First-principles data

Within PBEsol, Ga3P2As [P3m1] (at 8 GPa) is found to have a change in volume of -8.004 %.
Within PBE, monoclinic gadolinium aluminate (GdAlO3) [C2/m] is found to have a largest spin moment on one atom of 6.770 μB. In the lab, GdAlO3 (Pnma) shows an ordered moment of 6.1 μB (for Gd, below 0.83 of the Néel temperature, neutron diffraction).
Within PBE, monoclinic iron metagermanate (FeGeO3) [C2/c] ((001)-plane biaxial strain: +3%) is found to have a lattice constant a of 10.82 Å, a lattice constant b of 9.363 Å, a lattice constant c of 5.482 Å, a density of 4.577 g/cm³, a mean distance to the nearest neighbour of 1.822 Å and a shortest distance from Fe to its first shell of neighbours of 1.962 Å. When FeGeO3 (C2/c) is measured, a = 9.787, b = 9.132, c = 5.195 Å (powder, X-ray diffraction, on the paper's own axes).
Within PBE, YScInN3 [I4mm] (+3% biaxial strain in the (110) plane) is found to have a calculated smallest direct gap of 0.574 eV.
monoclinic VNi3Mg3O8 [C2/m] was studied in PBE+U, where its formation energy equals -2.21 eV/atom.
Within PBE, Co5Pt2Cu [P3m1] is found to have a magnetic moment of 1.11 μB/atom.
Within rVV10, Ca2TiRuO6 [P4/mmm] is found to have a volume of 11.9 Å³/atom.
Within PET-OMat-S (machine-learned potential), wurtzite-derived β-copper gallium oxide is found to have a volume of 12.3 Å³/atom. In the lab, it shows a volume of 11.90 Å³/atom (293 K, diffraction).
tetragonal Ti2PbSrO6 [P4/mmm] ((001)-plane biaxial strain: -0.5%) was studied in vdW-DF, where its calculated band gap equals 1.94 eV. In the lab, Pb0.5Sr0.5TiO3 (alloy) shows an optical gap of 3.55 eV (film).
Within PBE+D3(BJ), triclinic ZrHfCl8 [P-1] (under biaxial strain of -3.6% in the (100) plane, other dimensions fixed) is found to have an electron effective mass of 2.92 m_e.
trigonal Zn3SeTe2 [P3m1] (under biaxial strain of +2% in the (0001) plane, other dimensions fixed) was studied in r2SCAN, where its hole mass (harmonic mean over directions) equals 0.293 m_e, its energy relative to the unstrained cell equals 7.630 meV/atom and its mean in-plane stress, positive in tension equals 2.293 GPa.
kesterite CZTSe ((001)-plane biaxial strain: +1.5%) was studied in PBEsol, where its energy relative to the unstrained cell equals 2.221 meV/atom and its mean in-plane stress, positive in tension equals 1.044 GPa.